CoPd5 in C2/m by PBEsol -> D_calc 11.68 g/cc, nearest-neighbor distance averaged over all atoms 2.682 Å, unit-cell parameter a 4.688 Å, b 8.127 Å, unit cell dimension c 4.678 Å, angle between the a and c axes of the conventional cell 109.4 degrees
C6H4BrNO2 in P1, at 2 GPa by rVV10 -> theoretical lowest direct band-gap energy E_dir 2.970 eV
β-NaFeO2-type magnesium silicon nitride, uniaxial [001] strain of +0.8% by TASK -> theoretical Eg 5.95 eV [expt.: unstrained MgSiN2 (wurtzite-type superstructure, orthorhombic, Pna21): band gap 5.6 eV (powder, X-ray absorption and emission spectroscopy)]
SbTeCl, two-dimensional crystal by PBEsol -> mean 2D Young's modulus 31.96 N/m
Ni3Mg in I4/mmm by PBEsol -> formation energy -0.02 eV atom⁻¹
LiFeBr2I2 in C2 by r²SCAN+rVV10 (remark: doubtful: it includes the strain energy of another functional's geometry) -> formation energy -1.06 eV atom⁻¹
AlInS2 in R-3m by HSE06 (remark: doubtful: it includes the strain energy of another functional's geometry) -> formation energy -0.79 eV atom⁻¹
Na2H4InO4Cl in P4/nmm by GW (G₀W₀@r²SCAN) -> theoretical Eg 6.25 eV
Y2CoNi in P4/mmm by LDA -> volume per atom 17.4 Å3/atom
InAlSb2 in R3m, -1% biaxial strain in the (0001) plane by LDA (remark: doubtful: the gap is so narrow that the bands may be inverted) -> directionally averaged hole effective mass (harmonic mean) 0.048 m0
CsIrF6 in R-3m, uniaxial [0001] strain of +1.5% by MACE-MPA-0 (machine-learned potential) -> volume per atom 21.1 Å3/atom
WTi2S2Se2Te2 in P3m1, cell parameters taken from WMo2S2Se2Te2 by r²SCAN+rVV10 -> D(E) averaged from about 0.4 eV below to about 0.4 eV above EF 0.534 states/eV per atom
KCrOsO6 in P312 by PBEsol -> D(E) averaged from about 0.2 eV below to about 0.2 eV above EF 0.611 states/eV per atom, spin polarization near the Fermi level 6.65 %, maximum local spin moment 1.156 Bohr magnetons
Cr8Co in I4/mmm, (001) biaxial strain, ε∥ = +4.5%, ε⊥ = 0 by MACE-MPA-0 (machine-learned potential) -> strain energy 62.17 meV per atom, mean biaxial stress (tension positive) 17.58 GPa
Sr3CaSe4 in Pm-3m, applied [110]–[001] shear of +2.25% by PBEsol -> static relative permittivity 12.8
HfW4Se10 in P-3m1 by r²SCAN+rVV10 -> D_calc 8.755 g/cc, nearest-neighbor distance averaged over all atoms 2.568 Å, unit-cell parameter a 3.434 Å, unit cell dimension c 31.64 Å, average distance from the W site to its 6 nearest neighbors 2.559 Å